Calculated properties

Within LDA, BaSrAsBr [R3m] (remark: doubtful) is found to have a directionally averaged hole effective mass (harmonic mean) of 1.426 m₀.
Within CHGNet 0.3.0 (machine-learned potential), FeTaF₆ [Fm-3m] is found to have a volume per atom of 17.1 A^3/atom.
Within optB88-vdW, HfSTe [P-3m1] is found to have a volume per atom of 26.5 A^3/atom.
Within PBEsol, K2CdSiO4 [I-4] is found to have an effective mass of electrons of 0.45 m₀.
V4N3 [I4/mmm] was studied in r2SCAN (remark: without LO-TO splitting), where its top zone-centre optical mode equals 662 cm-1.
CaInBr₃ [Cmcm] was studied in HSE06, where its calculated band gap equals 3.88 eV.
BaSr₂CaS₄ [Cmmm] was studied in r2SCAN+D3(BJ)+SOC, where its calculated band gap equals 2.60 eV.
Within PBEsol, TaNb₂V₂ [Cmcm] is found to have an average distance from Nb to its 8 nearest neighbors of 2.746 Å.
Tl₂PtBr₄Cl₂ [I4/mmm] was studied in r2SCAN, where its Γ-point frequency of the computational cell's topmost phonon branch equals 323.6 cm-1.
OsBi₂ [Pnnm] was studied in BLYP (remark: doubtful: it includes the strain energy of another functional's geometry), where its E_form equals 0.58 eV atom⁻¹.
Within AM05+U, Gd₃ScO [Pm-3m] (at 4.5 gigapascals) (remark: not the ground state) is found to have a D(E) averaged from about 0.2 eV below to about 0.2 eV above EF of 0.860 states/eV per atom, a spin polarization ratio near the Fermi energy of -16.60 % and a maximum spin magnetic moment on a single atom of 6.997 Bohr magnetons.
Li2LaBiTe4 [P2/m] was studied in AM05, where its effective mass of electrons equals 0.26 m₀.
Ba₂Sr₂P₂O [I4/mmm] was studied in PBEsol (remark: without LO-TO splitting), where its top zone-centre optical mode equals 342 cm-1.
Within r2SCAN, CaCuF₆ [R-3] is found to have a calculated band gap of 0.00 eV.
Ca₂VO₃ [Immm] was studied in HSE06, where its E_form equals -2.80 eV atom⁻¹.
Within SevenNet-l3i5 (machine-learned potential), BeHg4S3Te2 [R3m] is found to have an E_form of -0.12 eV atom⁻¹.
Within r2SCAN+rVV10, CoPdGe₄ [R-3m] (biaxially strained by -1% in the (0001) plane) is found to have a volume per atom of 16.1 A^3/atom.
Within PBEsol+SOC, V₂Co₃ [I4/mmm] (at 16 gigapascals) is found to have a magnetic moment per atom of 0.36 μ_B/atom.
Measurements on LiNb3O8 (P21/c) at ambient pressure find a volume of 11.39 Å³/atom (diffraction). Within PET-OMAD-S (machine-learned potential), LiNb₃O₈ [Cm] (at 8 gigapascals) is found to have a volume per atom of 12.4 A^3/atom.
Ta4CN [C2/m] was studied in r2SCAN, where its lowest q = 0 optical phonon frequency ν_opt (minus sign if imaginary) equals 106.7 cm-1.
Within r2SCAN, Ca₃SiO [Imma] (uniaxial [010] strain of -3.6%, laterally clamped) (remark: without LO-TO splitting) is found to have a top zone-centre optical mode of 464 cm-1.
CSi₃ [P-6m2] was studied in r2SCAN (remark: without LO-TO splitting), where its top zone-centre optical mode equals 756 cm-1.
Within rev-vdW-DF2, 2H-SiC [P6₃mc] (applied [1-100]–[11-20] shear of +4.5%) is found to have an elastic strain energy of 13.03 meV atom⁻¹ and a τ of 8.874 GPa.
Ba₂Y₂Ag₂SeS₅ [Cm] was studied in r2SCAN (remark: without LO-TO splitting), where its top zone-centre optical mode equals 281 cm-1.